Task: estimate the TPSSh result for a neutral S vacancy (site 3 of 6) in Sn2WMo2S10 in P1 (30-atom cell) (remark: doubtful).
Answer: theoretical largest gap near E_F 0.441 eV and theoretical energy separation between the highest filled and lowest empty states 0.441 eV

Q: What does HSE06 give for sulfur-site selenium in RbCsS2 in Imm2 (6.25% Se doping)?
A: The theoretical largest gap near E_F is 2.709 eV and the theoretical energy separation between the highest filled and lowest empty states is 2.709 eV.

Q: What does DSH give for Bi substituting for Sn in MgSnF6 in R-3 (1 in 4) (remark: doubtful)?
A: The theoretical largest gap near E_F is 4.870 eV.

Q: What does SCAN give for CaB2N4H16 in C2/m?
A: The theoretical largest gap near E_F is 6.237 eV and the theoretical energy separation between the highest filled and lowest empty states is 6.237 eV.

Task: estimate the PBEsol result for P substituting for S in K2WO3S in P-1 (1 in 4).
Answer: theoretical largest gap near E_F 1.785 eV and theoretical energy separation between the highest filled and lowest empty states 0.614 eV

Q: What does r2SCAN+D3(BJ) give for Sb substituting for Te in BaH2TeO2F4 in Pmn21 (1 in 4)?
A: The theoretical largest gap near E_F is 2.861 eV and the theoretical energy separation between the highest filled and lowest empty states is 1.195 eV.
Experimentally, undoped BaH2TeO2F4 (Pmn21) has an optical gap of 5.9 eV.

Task: estimate the r2SCAN+D4 result for substitutional cadmium (site 1 of 2) in sulfur in P3221 (11.1% Cd doping).
Answer: theoretical largest gap near E_F 0.996 eV and theoretical energy separation between the highest filled and lowest empty states 0.996 eV
Experiment gives undoped S (orthorhombic, Fddd) a band gap of 2.6 eV.

Q: What does HSE06 give for a neutral indium-on-scandium antisite defect (site 3 of 3) in InSc3N4 in Cmmm (32-atom supercell)?
A: The theoretical largest gap near E_F is 2.161 eV and the theoretical energy separation between the highest filled and lowest empty states is 2.161 eV.

Q: What does HSE06 give for zinc-site copper (6-fold site) in Sn2Zn3MgO8 in Imm2 (on 1 of 6 sublattice sites)?
A: The theoretical largest gap near E_F is 2.886 eV, the theoretical energy separation between the highest filled and lowest empty states is 2.886 eV, the net magnetic moment of the simulation cell (spin only) is 1 Bohr magnetons and the maximum local spin moment is 0.767 Bohr magnetons.

Q: What does HSE06 give for trigonal selenium in P3121?
A: The theoretical largest gap near E_F is 1.270 eV and the theoretical energy separation between the highest filled and lowest empty states is 1.270 eV.
When it is measured, the band gap is 1.74 eV.

Q: What does HSE06 give for TlHgCsCl6 in P312?
A: The theoretical largest gap near E_F is 3.348 eV and the theoretical energy separation between the highest filled and lowest empty states is 3.348 eV.

Q: What does r2SCAN+D3(BJ) give for a neutral sulfur monovacancy in H3SBr in R3m (35-atom supercell)?
A: The theoretical largest gap near E_F is 4.476 eV and the theoretical energy separation between the highest filled and lowest empty states is 4.476 eV.